DFT results

## tetragonal Ni$_{5}$PtCo$_{2}$ (space group No. 139)
HSE results
remark: doubtful: the cell isn't fully relaxed
computed VBM–CBM gap: 0.00 eV

## tetragonal Cu$_{2}$HgTiS$_{4}$ (space group No. 121)
AM05 results
computed VBM–CBM gap: 0.46 eV

## cubic WCu$_{3}$ (space group No. 221), on the lattice of WRu3
GGA-PBEsol results
computed VBM–CBM gap: 0.00 eV

## hexagonal CaRh$_{3}$InGe (space group No. 187)
DFT-LDA results
computed VBM–CBM gap: 0.00 eV

## cubic TaNiCu$_{4}$ (space group No. 216)
HISS results
computed VBM–CBM gap: 0.00 eV

## Zn4SSe3 (space group P3m1), -1.5% biaxial strain in the (0001) plane, other dimensions held
evGW@r²SCAN results
computed VBM–CBM gap: 3.17 eV

## orthorhombic Ga$_{4}$AlP$_{4}$Sb (space group No. 44), -3% biaxial strain in the (001) plane, other dimensions held
B1WC results
computed VBM–CBM gap: 1.15 eV

## orthorhombic InAl$_{3}$P$_{3}$As (space group No. 25), +1.5% biaxial strain in the (001) plane
HISS results
computed VBM–CBM gap: 2.47 eV

## tetragonal HfTi$_{2}$Au (space group No. 123), on the lattice of HfZr2Au
HISS results
computed VBM–CBM gap: 0.00 eV

## tetragonal NaAgC$_{2}$ (space group No. 123)
GGA-PBEsol results
computed VBM–CBM gap: 0.87 eV

## cubic CsYbCl$_{3}$, +0.8% uniaxial strain along [110]
r²SCANh results
computed VBM–CBM gap: 2.29 eV

## rhombohedral Li$_{2}$TaBiO$_{6}$ (space group No. 146)
DD-RSH-CAM results
computed VBM–CBM gap: 4.28 eV

## monoclinic BaNb$_{2}$O$_{6}$ (space group No. 12), on the lattice of SrNb2O6
HSE results
computed VBM–CBM gap: 4.89 eV
lab value: unstrained BaNb2O6 (C2221): band gap 3.84 eV (powder, diffuse reflectance)

## InSeO3F (space group P21/m)
HSE results
computed VBM–CBM gap: 4.41 eV

## tetragonal PtNiSi$_{2}$ (space group No. 99)
PBEsol+SOC results
computed VBM–CBM gap: 0.00 eV

## rhombohedral BaSrCuZn (space group No. 160)
GGA-PBEsol results
computed VBM–CBM gap: 0.00 eV

## cubic Sc$_{6}$SnSiO$_{2}$ (space group No. 225)
HSE12s results
computed VBM–CBM gap: 0.00 eV

## trigonal ordered ZnS$_{0.5}$Te$_{0.5}$ (space group No. 156)
PBE0-1/3 results
computed VBM–CBM gap: 2.50 eV
lab value: ZnS0.5Te0.5 (alloy): band gap 2.36 eV

## rhombohedral Zr$_{2}$AuC (space group No. 166)
r²SCAN+SOC results
computed VBM–CBM gap: 0.00 eV

## cubic Ti$_{3}$TaN (space group No. 221), on the lattice of Hf3TaN
MS0 results
computed VBM–CBM gap: 0.00 eV

## cubic Rb$_{2}$TeI$_{6}$
r²SCAN results
computed VBM–CBM gap: 1.52 eV
lab value: Rb2TeI6 (P4/mnc): optical gap 1.46 eV (300 K, diffuse reflectance)

## CdHgSe2 (space group P3m1), 2 + 2 superlattice
HSE results
computed VBM–CBM gap: 0.55 eV

## rock-salt MgSe
PBE0 results
computed VBM–CBM gap: 3.36 eV
lab value: MgSe (zinc blende, F-43m): band gap 4.05 eV (300 K)

## rhombohedral K$_{2}$MgC$_{2}$O$_{6}$ (space group No. 166)
r²SCAN results
computed VBM–CBM gap: 4.79 eV